{"compound": "TiTa2Al2", "space_group": "P4/mbm, tetragonal", "method": "PBEsol", "DOS near EF (about ±0.2 eV) [states/eV per atom]": 0.669, "Hill-averaged shear modulus GH [GPa]": 104.2, "E_Hill [GPa]": 257.2, "c11 [GPa]": 285.1, "c12 [GPa]": 72.25, "c13 [GPa]": 125.7}
{"compound": "Ir3Co4", "space_group": "R3m, rhombohedral", "method": "PET-OMat-S (machine-learned potential)", "Hill-averaged shear modulus GH [GPa]": 134.3, "E_Hill [GPa]": 337.1, "c11 [GPa]": 461.1, "c12 [GPa]": 134.3, "c13 [GPa]": 114.6, "c33 [GPa]": 420.4}
{"compound": "AlNiO3", "space_group": "R3c, rhombohedral", "system": "fixed TiNiO3 cell", "method": "HSE06", "largest atomic spin magnetic moment [μ_B]": 1.304}
{"compound": "cadmium dolomite (Mg0.5Cd0.5CO3)", "method": "MACE-MPA-0 (machine-learned potential)", "volume [Å^3/atom]": 10.7, "measured": "volume 10.30 Å³/atom (diffraction)"}
{"compound": "C2H4S2", "space_group": "Pna2_1, orthorhombic", "method": "HSE06+BSE", "Eb (lowest direct exciton) [eV]": 2.201}
{"compound": "TlSbTe2", "space_group": "R3m, rhombohedral", "method": "PET-OMat-S (machine-learned potential)", "bulk modulus B0 [GPa]": 23}
{"compound": "AgNi2SbTe4", "space_group": "I-42m", "method": "PBEsol", "DOS near EF (about ±0.2 eV) [states/eV per atom]": 0.660, "Hill-averaged shear modulus GH [GPa]": 9.63, "E_Hill [GPa]": 27.42, "c11 [GPa]": 70.61, "c12 [GPa]": 54.53, "c13 [GPa]": 55.04}
{"compound": "Mn2FePb", "space_group": "P4/mmm, tetragonal", "method": "PBEsol", "ΔHf [eV atom⁻¹]": 0.44}
{"compound": "CSe2", "space_group": "Pa-3, cubic", "method": "mBEEF", "calculated direct band gap [eV]": 2.780}
{"compound": "In5AlSb6", "space_group": "Pm, monoclinic", "method": "PET-MAD-S 1.6 (machine-learned potential)", "lowest optical phonon frequency at Γ (imaginary shown as negative) [cm-1]": 33.10}
{"compound": "CuAgSbO3", "space_group": "Pc, monoclinic", "system": "pressure: 2.5 GPa", "method": "r²SCAN", "volume [Å^3/atom]": 13.0}
{"compound": "ordered Tl2S0.5Se0.5", "space_group": "C2/m, monoclinic", "method": "LDA", "remark": "doubtful: it includes the strain energy of another functional's geometry", "ΔHf [eV atom⁻¹]": -0.31}
{"compound": "Cu2ScAlSe4", "space_group": "Aem2, orthorhombic", "method": "PET-OMAD-S (machine-learned potential)", "bulk modulus B0 [GPa]": 64}
{"compound": "BaLa2Fe", "space_group": "R-3m, rhombohedral", "method": "PET-OMat-S (machine-learned potential)", "c44 [GPa]": 5.22, "ν (Hill average)": 0.325, "longitudinal wave velocity of the polycrystalline aggregate [km s⁻¹]": 2.306, "shear sound speed (polycrystalline) [km s⁻¹]": 1.175, "θD^el [K]": 117.8}
{"compound": "α-CF4", "method": "HSE06+D3", "a [Å]": 8.541, "b [Å]": 4.304, "lattice parameter c [Å]": 8.371, "crystal density [g cm⁻³]": 2.175, "mean nearest-neighbour distance [Å]": 1.326, "angle between the a and c axes of the conventional cell [degrees]": 119.1, "measured": "a = 8.435, b = 4.32, c = 8.48 Å (diffraction, on the paper's own axes)"}
{"compound": "MgAgGaSe3", "space_group": "Cm, monoclinic", "method": "r²SCAN", "bulk modulus B0 [GPa]": 54}